First-principles data

| Compound | Space group | experiment | Functional | Remark | Highest-frequency Γ mode without LO–TO splitting [cm-1] |
|---|---|---|---|---|---|
| orthorhombic Y₃VO₇ | C222₁ | - | r2SCAN | has imaginary modes; without LO-TO splitting | 811 |
| triclinic ZnSnF₄ | P1̄ | - | r2SCAN | without LO-TO splitting | 486 |
| orthorhombic V₃GeN | Cmcm | - | r2SCAN | has imaginary modes; without LO-TO splitting | 667 |
| hexagonal GaS | P6̄m2 | GaS (β, P63/mmc): highest zone-centre phonon 359.9 cm⁻¹ (298 K, A1g mode, Raman) | r²SCAN+rVV10 | without LO-TO splitting | 366 |
| orthorhombic Lu₇YO₁₂ | I2₁2₁2₁ | - | r2SCAN | without LO-TO splitting | 613 |
| Li4GeO4 | Cmcm | highest zone-centre phonon 763 cm⁻¹ (powder, Raman at room temperature) | r2SCAN | without LO-TO splitting | 764 |
| tetragonal BiOI | P4/nmm | - | r²SCAN+rVV10 | without LO-TO splitting | 448 |
| monoclinic Bi₃SbTe₆ | P2₁/m | - | r²SCAN+rVV10 | without LO-TO splitting | 165 |
| monoclinic LaCuSe₂ | P2/m | - | r²SCAN+rVV10 | without LO-TO splitting | 199 |
| MgHfN2 | R-3m | - | r2SCAN | without LO-TO splitting | 661 |
| rhombohedral KClF₆ | R3̄ | - | r2SCAN | without LO-TO splitting | 572 |
| orthorhombic NdGaO₃ | Pnma | - | r2SCAN | without LO-TO splitting | 695 |
| rhombohedral CsNdS₂ | R3̄m | - | r²SCAN+rVV10 | without LO-TO splitting | 264 |
| cubic CaMn₃Sn₄O₁₂ | Im3̄ | - | r²SCAN+U | has imaginary modes; without LO-TO splitting | 711 |
| Ni3SnS4 | C2 | - | r2SCAN | has imaginary modes; without LO-TO splitting | 330 |
| tetragonal MgHgSe₂ | P4̄m2 | - | r²SCAN+rVV10 | without LO-TO splitting | 286 |
| monoclinic MnNbS₅ | P2₁/m | - | r²SCAN+rVV10 | has imaginary modes; without LO-TO splitting | 540 |
| orthorhombic Ga₃PSe₃ | Pmn2₁ | - | r2SCAN | without LO-TO splitting | 384 |
| α′-Ag₃In | Pm3̄m | - | r2SCAN | without LO-TO splitting | 148 |
| hexagonal BaAgSb | P6̄m2 | - | r²SCAN+rVV10 | without LO-TO splitting | 150 |
| orthorhombic Cu₃RhF₈ | C222 | - | r2SCAN | has imaginary modes; without LO-TO splitting | 529 |
| triclinic In₄Sn₃O₁₂ | P1 | - | r2SCAN | without LO-TO splitting | 711 |
| tetragonal BaFe₂P₂ | I4/mmm | - | r2SCAN | without LO-TO splitting | 353 |
| orthorhombic MnInCrSe₃ | Cmcm | - | r2SCAN | without LO-TO splitting | 282 |
| monoclinic BaO₂ | C2/c | BaO2 (I4/mmm): highest zone-centre phonon 843 cm⁻¹ (powder, Raman) | r2SCAN | without LO-TO splitting | 939 |
| monoclinic CoSO₄·H₂O | C2/c | - | r²SCAN+U | without LO-TO splitting | 3362 |
| In2Zr3OF12 | R-3m | - | r2SCAN | without LO-TO splitting | 659 |
| BaZn2Al2 | I4/mmm | - | r2SCAN | without LO-TO splitting | 223 |
| triclinic (C₄H₈N₁₀)Cl₂·2H₂O | P1̄ | - | r²SCAN+rVV10 | without LO-TO splitting | 3512 |
| tetragonal Ba₂Zn₂SbAsF₂ | P4mm | - | r2SCAN | without LO-TO splitting | 261 |
| NiPt3 | P4/mmm | - | r2SCAN | without LO-TO splitting | 244 |
| K3Ca2RuO6 | C2/m | - | r2SCAN | without LO-TO splitting | 583 |